First-principles data

Ba2GdInTe5 (Cmc21) by DFT-HSE06 -> length of lattice vector a 4.570 Å, b-axis length 20.487 Å, c lattice constant 14.293 Å; vs measured: a = 4.501, b = 20.064, c = 14.078 Å (153 K, diffraction, on the paper's own axes)
vacancy-ordered double perovskite Cs2TeI6 by PBE+D3 -> length of lattice vector a 11.691 Å; vs measured: a = 11.691 Å (single crystal, 293 K, single-crystal X-ray diffraction)
AuCu3-type Pt3Lu by rev-vdW-DF2 -> length of lattice vector a 4.059 Å; vs measured: a = 4.027 Å (X-ray powder diffraction)
WNiBa2O6 (Fm-3m, cubic) by vdW-DF2 -> length of lattice vector a 8.295 Å; vs measured: a = 8.064 Å (diffraction)
HfAu3 (Pmmn) by LAK -> length of lattice vector a 4.887 Å, b-axis length 6.218 Å, c lattice constant 4.990 Å
Co2B (I4/mcm) by rVV10 -> length of lattice vector a 4.968 Å, c lattice constant 4.272 Å; vs measured: a = 5.006 Å (295 K, powder XRD)
antifluorite K2Se (Fm-3m) by optB88-vdW -> length of lattice vector a 7.640 Å; vs measured: a = 7.675 Å (C1)
Ce2O3 (P-3m1) by DFT-PBEsol -> length of lattice vector a 3.789 Å, c lattice constant 5.946 Å; vs measured: a = 3.89, c = 6.059 Å (hexagonal A-type)
Na2In2GeS6 (Cc) by DFT-HSE06 -> length of lattice vector a 12.192 Å, b-axis length 7.991 Å, c lattice constant 12.436 Å, β 108.45 °; vs measured: a = 12.165, b = 7.821, c = 12.236 Å (single crystal, 293 K, single-crystal X-ray diffraction, on the paper's own axes)
fcc Cs by DFT (LDA) -> length of lattice vector a 7.278 Å
α-Gd by vdW-DF3-opt2 -> length of lattice vector a 3.570 Å, c lattice constant 5.691 Å; vs measured: a = 3.629, c = 5.76 Å
Re2O7 (P2_12_12_1, orthorhombic) by BLYP (remark: it relaxed far from the starting structure) -> length of lattice vector a 5.744 Å, b-axis length 13.501 Å, c lattice constant 25.308 Å; vs measured: a = 5.448, b = 12.508, c = 15.196 Å (diffraction, on the paper's own axes)